NaIn (Fd-3m, cubic), (001) surface plane, 9.3 Å film by DFT-LDA → computed E_gap 0.00 eV
Ni2B (I4/mcm, tetragonal), (100) surface plane, 4.9 Å film by WC → computed E_gap 0.00 eV; vs observed: bulk Ni2B (I4/mcm): band gap 0 eV (metallic, no gap)
ordered HgSe0.5Te0.5 (Pmc21, orthorhombic), (010) surface plane, 7.7 Å film by HSE06 hybrid DFT → computed E_gap 1.07 eV
Na2PdC2 (P-3m1, trigonal), (11-20) surface plane, 8.9 Å film by HSE06@PBE → computed E_gap 1.64 eV; vs observed: bulk Na2PdC2 (P-3m1): smallest direct gap 2.09 eV (powder, diffuse reflectance)
LaYO3 (R32, rhombohedral), (10-10) surface plane, 5.2 Å film by HSE06@PBE → computed E_gap 3.70 eV
ordered Sn0.5Si0.5O2 (P-421m, tetragonal), (100) surface plane, 6.8 Å film by HSE06+D3(BJ)-ATM → computed E_gap 3.75 eV
Y2In2Al3GaO12 (R3, rhombohedral) by r2SCAN meta-GGA → computed E_gap 3.91 eV
ilmenite-type MgSnO3 (R-3, rhombohedral) by HSE06 hybrid DFT → computed E_gap 4.43 eV; vs observed: MgSnO3 (phase not stated): optical gap 3.38 eV (film, direct allowed, spray-deposited from 1:1 Mg:Sn solution, annealed at 500 C, Tauc plot)
β-TaNO by DFT-LDA → computed E_gap 1.84 eV; vs observed: band gap 2.5 eV (approximate value)
LuF3 (P-3m1), (11-20) surface, 7.7 Å film by HSE06@PBE → computed E_gap 9.38 eV
CuPt-ordered In0.5Ga0.5As, (11-20) surface plane, 8.4 Å film by PBEsol+D3 → computed E_gap 0.93 eV; vs observed: bulk In0.5Ga0.5As (alloy, F-43m): band gap 0.81 eV
AlIn2NP2 (Pm, monoclinic) by DFT (PBEsol) → computed E_gap 0.00 eV
AlBNSb (P3m1, trigonal), (11-20) surface plane, 6.8 Å film by r2SCAN+rVV10 → computed E_gap 0.59 eV
GaSbP6 (R3m, rhombohedral), (11-20) surface plane, 18.2 Å film by DFT (PBEsol) → computed E_gap 0.00 eV
InGaSc2O6 (Cm, monoclinic) by DFT (PBE) → computed E_gap 2.62 eV
LiH (Fm-3m), (110) surface, 12.6 Å film by HSE03 → computed E_gap 3.72 eV
Mg2Zn2S3Se (P3m1) by r2SCAN meta-GGA → computed E_gap 2.44 eV
rock-salt NaBr (Fm-3m, cubic), (110) surface plane, 8.4 Å film by DFT (PBE) → computed E_gap 3.72 eV; vs observed: bulk NaBr (Fm-3m): band gap 7.4 eV
PbCd4S5 (C2/m) by PBE0@PBE → computed E_gap 1.90 eV
ordered In0.75Ga0.25Se (Pm, monoclinic) by r2SCAN+D3(BJ) → computed E_gap 0.76 eV
alpha-SnO (P4/nmm) by RPBE (remark: doubtful: the gap is so narrow that the bands may be crossed or inverted) → computed E_gap 0.12 eV; vs observed: band gap 0.7 eV
Al3GaN3As (Amm2, orthorhombic) by HSE06 hybrid DFT → computed E_gap 0.00 eV
Hf3TiCN3 (P4mm, tetragonal), (110) surface plane, 6.8 Å film by r2SCAN+rVV10 → computed E_gap 0.00 eV
ZnAl2 (P-3m1, trigonal), (10-10) surface plane, 7.3 Å film by PW91 → computed E_gap 0.00 eV
SnHfO3 (R-3, rhombohedral), two-dimensional crystal, 2 layers by HSE06@PBE → computed E_gap 3.45 eV
NaZnSb (P4/nmm, tetragonal), (100) surface plane, 6.7 Å film by DFT (PBE) (remark: doubtful: the gap is so narrow that the bands may be crossed or inverted) → computed E_gap 0.12 eV
HfPt2S6, two-dimensional crystal by DFT (PBE) → computed E_gap 1.57 eV
ordered Sn0.5Ge0.5O2 (Cmmm, orthorhombic), (010) surface plane, 13.1 Å film by PBE+D3(BJ) → computed E_gap 0.87 eV
MgGe2O5 (Cmcm, orthorhombic) by HSE06@PBE → computed E_gap 3.74 eV
Cd2I3Cl (R-3m), sheet, 1 layer by PBE+D3(BJ) → computed E_gap 2.25 eV
Sn4Se2TeS (C2/m, monoclinic) by mBJ → computed E_gap 0.00 eV
Hf3CoRu2B3 (Amm2, orthorhombic) by DFT-LDA → computed E_gap 0.00 eV